{"compound": "MoCoB", "space_group": "P-62m", "method": "r2SCAN", "atomic volume [Å3/atom]": 10.2, "experimental value": "MoCoB (Pnma): volume = 10.26 Å³/atom (diffraction)"}
{"compound": "ordered K2.5Na0.5P", "space_group": "P-6m2", "method": "GW (G0W0 from r²SCAN)", "calculated band gap Eg [eV]": 1.01}
{"compound": "MgFeNi2B2", "space_group": "P6_2", "method": "r2SCAN", "theoretical density [g/cm3]": 6.04, "decomposition energy (negative if stable) [meV atom⁻¹]": 73, "E_coh [eV per atom]": 4.94, "Fermi-level density of states [per eV per atom]": 0.37}
{"compound": "scheelite-type NaLaW2O8", "space_group": "I-4", "method": "r2SCAN", "atomic volume [Å3/atom]": 13.8}
{"compound": "AlVN2", "space_group": "R-3m", "method": "r2SCAN", "heat of formation [eV per atom]": -1.30}
{"compound": "Ba2Sr2Nb2O9", "space_group": "C2/c", "method": "r²SCANh", "atomic volume [Å3/atom]": 15.0}
{"compound": "MgZrF6", "space_group": "R-3", "method": "r2SCAN", "theoretical density [g/cm3]": 3.16, "decomposition energy (negative if stable) [meV atom⁻¹]": -3, "E_coh [eV per atom]": 5.55}
{"compound": "BaMnGe", "space_group": "Amm2", "method": "r2SCAN", "remark": "the magnetic order is undecided", "largest site-resolved magnetic moment [Bohr magnetons]": 4.15, "Js [T]": 0.23, "Fermi-level spin polarization magnitude [%]": 1, "energy change from FM to the most stable non-FM ordering [meV per magnetic atom]": -97, "experimental value": "BaMnGe (P4/nmm): ordered moment = 3.7 μB (powder, for Mn, neutron diffraction)"}
{"compound": "Mn3OsO6", "space_group": "R3", "method": "r²SCAN+U", "heat of formation [eV per atom]": -1.75}
{"compound": "CoB", "space_group": "Pnma", "method": "PBE", "theoretical density [g/cm3]": 7.13, "E_coh [eV per atom]": 5.73, "Fermi-level density of states [per eV per atom]": 0.78, "experimental value": "density = 7.25 g/cm³ (291 K)"}
{"compound": "KCuF4", "space_group": "Cmcm", "method": "r2SCAN", "magnetization M [μ_B/atom]": 0.00}
{"compound": "IrSe2Br", "space_group": "Pca2_1", "method": "r²SCAN+D4", "decomposition energy (negative if stable) [meV atom⁻¹]": -84}